Compound  Symmetry  Theory  Isotropic shear modulus [GPa]  E (polycrystalline average) [GPa]  Isotropic transverse contraction ratio  c11 [GPa]  c12 [GPa]  c13 [GPa]  lab value
cubic trihafnium tetranitride  I-43d  r2SCAN meta-GGA  117  297  0.271  402  124  124  -
skutterudite CeRu4Sb12  -  r2SCAN+rVV10  60.7  153  0.263  218  52.4  52.4  C11 155 GPa (filled skutterudite, single crystal, 4.2 K, ultrasonic phase comparison)
rubidium tetrachlorocuprate(II) (Rb2CuCl4)  Cmce  GGA-PBE  6.96  17.8  0.276  33.7  9.1  9.2  -
cubic boron monophosphide  -  vdW-DF3-opt2  162  367  0.129  342  76.7  76.7  shear modulus 136 GPa, Young's modulus 362 GPa (polycrystal, nanoindentation), Poisson's ratio 0.19, C11 354 GPa (single crystal, picosecond interferometry at room temperature), C12 100 GPa (zincblende, 298 K, Brillouin scattering)
manganese(II) metasilicate clinopyroxene  -  RPBE  25.4  70.7  0.395  219  88.3  104  -
brucite MDH  -  revPBE+D3  45.5  108  0.190  163  44.1  15.3  shear modulus 35.8 GPa (Brillouin elastic constants), C11 156.7 GPa (brucite, trigonal, single crystal, 300 K, Brillouin scattering), C12 44.4 GPa (brucite (CdI2-type, trigonal), single crystal, 300 K, Brillouin spectroscopy), C13 12 GPa (brucite, trigonal, single crystal, 300 K, Brillouin scattering)
ω-tungsten diboride  -  HSE06+D3  270  650  0.205  684  159  206  -
Th3P4-type La3S4  -  r2SCAN+rVV10  31.2  83.2  0.334  124  63.4  63.4  -
B2 CoAl  Pm-3m  PBE0  129  287  0.116  266  54.3  54.3  Young's modulus 300 GPa
tongbaite (trichromium dicarbide)  -  vdW-DF3-opt2  175  448  0.277  502  230  244  shear modulus 182 GPa (polycrystal, ultrasonic interferometry), Young's modulus 373 GPa (orthorhombic, ceramic), Poisson's ratio 0.28
cubic perovskite potassium trifluoromanganate  Pm-3m  HSE06+D3  32.0  83.5  0.302  130  40.8  40.8  shear modulus 30.96 GPa (perovskite, single crystal, 298 K, Hill average of single-crystal constants, ultrasonic pulse), Poisson's ratio 0.294 (perovskite, single crystal, 298 K, Hill average of single-crystal constants, ultrasonic pulse), C11 114.6 GPa (cubic, single crystal, Brillouin scattering), C12 39.7 GPa (perovskite, 293 K, sound velocity)
hexagonal diiron phosphide  -  rVV10  87.5  230  0.313  312  128  167  -
LiYF4  I41/a  r2SCAN0  35.8  94.8  0.325  130  59.4  67.1  shear modulus 32 GPa, Young's modulus 75 GPa (tetragonal, single crystal, 300 K), Poisson's ratio 0.33 (tetragonal), C11 121 GPa (tetragonal, single crystal, 298 K), C12 60.9 GPa (ultrasonic), C13 52.6 GPa (tetragonal, single crystal, 298 K)
pyrite-type nickel disulphide  -  r2SCAN0  69.2  166  0.198  182  46.4  46.4  -
Mg3Al2Si3O12 garnet  -  optB86b-vdW  88.3  225  0.273  285  105  105  shear modulus 92 GPa (295 K, Voigt-Reuss-Hill average of measured elastic constants), Poisson's ratio 0.27 (pyrope, 298 K), C11 296.2 GPa (garnet, Brillouin scattering), C12 111.1 GPa (single crystal, Brillouin spectroscopy)
rock-salt yttrium monosulphide  Fm-3m  BLYP  38.5  100  0.303  196  28.8  28.8  shear modulus 48.88 GPa (single crystal, isotropic average of ultrasonic single-crystal elastic constants), Young's modulus 125.5 GPa (single crystal, isotropic average of ultrasonic single-crystal elastic constants), Poisson's ratio 0.284 (NaCl type, polycrystal), C11 250 GPa, C12 20 GPa
germanium (Ge)  -  AM05  49.6  119  0.199  115  41.6  41.6  shear modulus 55.3 GPa, Young's modulus 132 GPa, Poisson's ratio 0.207 (isotropic average of measured elastic constants), C11 129 GPa (diamond), C12 48.8 GPa (single crystal, 298 K)
rock-salt zirconium(III) nitride  Fm-3m  optB86b-vdW  154  386  0.254  565  110  110  shear modulus 153 GPa (rock salt, average shear modulus), Young's modulus 510 GPa (fcc), Poisson's ratio 0.22 (sound velocity), C11 471 GPa (rock salt), C12 88 GPa (rock salt)
NiAs-type nickel sulphide  -  rev-vdW-DF2  18.8  53.9  0.437  182  144  104  -
PrRu4P12  Im-3  RPBE  97.7  242  0.241  281  93.0  93.0  -
monticellite (CaMgSiO4)  Pnma  MS2  57.9  148  0.275  155  78.5  60.6  shear modulus 55.2 GPa (monticellite (olivine), single crystal, 298 K, isotropic average)
GGG (GGG)  -  revPBE+D3  77.9  200  0.286  255  107  107  shear modulus 88.25 GPa (garnet, single crystal, 298 K, Hill average of single-crystal constants, adiabatic, ultrasonic pulse), Young's modulus 225 GPa (garnet, single crystal, average from measured elastic constants, Brillouin scattering), Poisson's ratio 0.28 (garnet, single crystal), C11 287.03 GPa (garnet, single crystal, 293 K), C12 114 GPa (garnet, single crystal, 298 K)
skutterudite CoAs3  Im-3  revPBE+D3  93.1  226  0.211  276  57.3  57.3  -
triclinic CuWO4  P-1  HSEsol  61.0  157  0.287  203  116  114  -
Tl3AsSe3  R3m  BEEF-vdW  3.88  10.4  0.345  15.6  8.0  9.3  C11 33.9 GPa (acoustic velocity)
elemental ruthenium (Ru)  -  BLYP  163  408  0.249  480  158  155  shear modulus 190.9 GPa (single crystal, 295 K), Young's modulus 410 GPa (polycrystal, as cast), Poisson's ratio 0.25 (hcp), C11 563 GPa, C12 188 GPa (hcp, 300 K), C13 168 GPa (hexagonal, single crystal, 298 K)
AlB2-type chromium diboride  -  r2SCANh  198  456  0.151  625  87.6  51.8  shear modulus 175 GPa (single crystal, 300 K, rectangular parallelepiped resonance), Young's modulus 540 GPa, Poisson's ratio 0.206 (single crystal, 300 K, rectangular parallelepiped resonance), C11 583.7 GPa (single crystal, 300 K, rectangular parallelepiped resonance), C12 117.3 GPa (single crystal, 300 K, rectangular parallelepiped resonance), C13 119.7 GPa (single crystal, 300 K, rectangular parallelepiped resonance)
B2 ruthenium monoaluminide  Pm-3m  vdW-DF3-opt2  109  280  0.282  330  155  155  shear modulus 106 GPa (polycrystal, experimental column of Table 8), Young's modulus 267 GPa (B2), Poisson's ratio 0.28 (polycrystal, experimental column of Table 8)
rock-salt nickelous oxide  -  r2SCAN meta-GGA  101  262  0.299  402  126  126  shear modulus 84 GPa (298 K, fully dense), Young's modulus 231.9 GPa (single crystal, 298 K), Poisson's ratio 0.28 (single crystal, 298 K), C11 344.6 GPa (bunsenite, single crystal, 298 K), C12 125 GPa (298 K, ultrasonic)
half-Heusler ZrCoSb  F-43m  r2SCAN+D4  87.8  220  0.253  299  73.8  73.8  Young's modulus 201 GPa
hedenbergite (CaFeSi2O6)  -  r2SCAN0  54.2  142  0.307  222  91.3  69.1  shear modulus 61 GPa (hedenbergite, single crystal, 298 K, isotropic average)
Pb  Fm-3m  AM05  12.7  34.9  0.372  54.0  41.1  41.1  shear modulus 5.59 GPa (cast), Young's modulus 16 GPa (fcc, 298 K), Poisson's ratio 0.425, C11 50 GPa (cubic, single crystal, 298 K, adiabatic), C12 41 GPa (single crystal, 298 K)